Task: estimate the PBEsol result for Li substituting for Ni in NiAl2O4 (I41/amd) (1 in 4).
Answer: density of electronic states g(E) within roughly 0.4 eV on either side of the Fermi level 0.289 states/eV per atom, degree of spin polarisation around EF -99.85 %, total spin moment per cell 7 μ_B and maximum local spin moment 1.679 μ_B

Q: What does r²SCAN give for the (10-11) surface plane of Ti6WO12 (R-3) (11.3 Å slab) (remark: doubtful)?
A: The maximum local spin moment is 0.444 μ_B.

Task: estimate the SOGGA result for the (110) surface of WPt2Cu (P4/mmm) (5.9 Å film).
Answer: density of electronic states g(E) within roughly 0.2 eV on either side of the Fermi level 0.582 states/eV per atom

Q: What does HSE06 give for a neutral cobalt vacancy in Mn2CoGe (P4/mmm) (32-atom host supercell)?
A: The total spin moment per cell is 69.32 μ_B and the maximum local spin moment is 3.725 μ_B.

Task: estimate the rev-vdW-DF2 result for a sheet of 1T-HfSe2 (P-3m1) (1 layer).
Answer: E_vac − E_CBM 5.14 eV

In the lab, Ga2PAs (alloy, F-43m) shows a band gap of 2.0 eV (300 K).
Task: estimate the HSE06 result for Ga2PAs (Pmc2_1).
Answer: theoretical largest Eg near the Fermi energy 1.849 eV and theoretical occupied-unoccupied gap 1.849 eV

Q: What does r²SCAN give for lead incorporated on the indium sublattice (next to 6 Pd) in Y2PtPd3In2 (P3m1) (substitution level 1/8)?
A: The cell parameter a is 4.582 Å, the lattice parameter c is 8.949 Å, the average bond length at the dopant site (6 nearest neighbors) is 2.795 Å and the relative change in volume per atom is 0.406 %.

Task: estimate the r2SCAN+rVV10 result for CuMn4GaSe8 (I-4m2).
Answer: density of electronic states g(E) within roughly 0.4 eV on either side of the Fermi level 0.357 states/eV per atom, degree of spin polarisation around EF 93.37 % and maximum local spin moment 4.083 μ_B

Q: What does r²SCAN give for the (11-20) surface plane of NaPdO6I (P312) (5.1 Å slab)?
A: The surface energy per unit area is 1.44 J/m2.

Q: What does PBEsol give for indium incorporated on the gallium sublattice in Ir3Ga2Al (P4/mmm) (substitution level 1/8) (remark: doubtful: the average over energy may be far from the value at the Fermi level itself, and can even change the other way)?
A: The density of electronic states g(E) within roughly 0.4 eV on either side of the Fermi level is 0.273 states/eV per atom.

Task: estimate the PBEsol result for a neutral titanium vacancy (site 3 of 3) in Ti5In6 (Immm) (33-atom host supercell).
Answer: density of electronic states g(E) within roughly 0.4 eV on either side of the Fermi level 0.910 states/eV per atom

Task: estimate the optB86b-vdW result for rock salt SnSe.
Answer: theoretical occupied-unoccupied gap 0.017 eV

Q: What does r²SCAN give for oxygen incorporated on the carbon sublattice (next to 5 Nb and 1 Ti) in TiNb2WC2 (Pm) (substitution level 1/8)?
A: The cell parameter a is 4.859 Å, the cell length b is 3.062 Å, the lattice parameter c is 10.66 Å, the average bond length at the dopant site (6 nearest neighbors) is 2.185 Å and the relative change in volume per atom is -0.689 %.

Q: What does LDA give for the (100) surface plane of Sr2HfSnO6 (I4/m) (5.7 Å slab)?
A: The E_vac − E_CBM is 2.42 eV.

In the lab, undoped ZnSnP2 (I-42d) shows a band gap of 1.66 eV (298 K, direct).
Task: estimate the HSE06 result for Co substituting for Zn in chalcopyrite ZnSnP2 (I-42d) (12.5% Co).
Answer: theoretical largest Eg near the Fermi energy 1.344 eV, theoretical occupied-unoccupied gap 1.344 eV, total spin moment per cell 2.998 μ_B and maximum local spin moment 2.365 μ_B

Task: estimate the HISS result for the (11-20) surface plane of InGa3BP5 (R3m) (5.7 Å slab) (remark: doubtful: the cells may differ in a second way, such as a distortion that only some of them made, so their differences needn't come from the stated change).
Answer: E_vac − E_CBM 4.56 eV

Q: What does HSE06 give for In7GaP7Sb (Cm)?
A: The theoretical largest Eg near the Fermi energy is 0.524 eV and the theoretical occupied-unoccupied gap is 0.524 eV.

Task: estimate the r²SCAN result for Sc3BiSbTe (C2).
Answer: average nearest-neighbor distance around Sb (CN = 6) 2.929 Å and average nearest-neighbor distance around Bi (CN = 6) 2.977 Å

Q: What does PBEsol give for aluminum incorporated on the magnesium sublattice in MgPt6Pd (Fm-3m) (substitution level 1/4)?
A: The ΔE_sub is -0.23 eV.

Q: What does rMS-RPBEl give for phosphorus incorporated on the tellurium sublattice in ScTeSe (Cmcm) (x_P = 25%)?
A: The density of electronic states g(E) within roughly 0.4 eV on either side of the Fermi level is 0.180 states/eV per atom.

Task: estimate the r2SCAN+rVV10 result for a neutral Fe vacancy in Ti4FeZn (P4/mmm) (24-atom cell, from the pure elements).
Answer: E_form 1.41 eV

Task: estimate the PBEsol result for the (110) surface plane of Zr3TiMo2N6 (C2/m) (8.9 Å slab).
Answer: WF 2.70 eV

Task: estimate the PBEsol result for CsCrTe2 (C2/m).
Answer: net magnetization 0.75 μB/atom

Task: estimate the HSE06 result for tantalum incorporated on the vanadium sublattice in VIr6Rh (P4/mmm) (substitution level 1/4).
Answer: density of electronic states g(E) within roughly 0.4 eV on either side of the Fermi level 0.674 states/eV per atom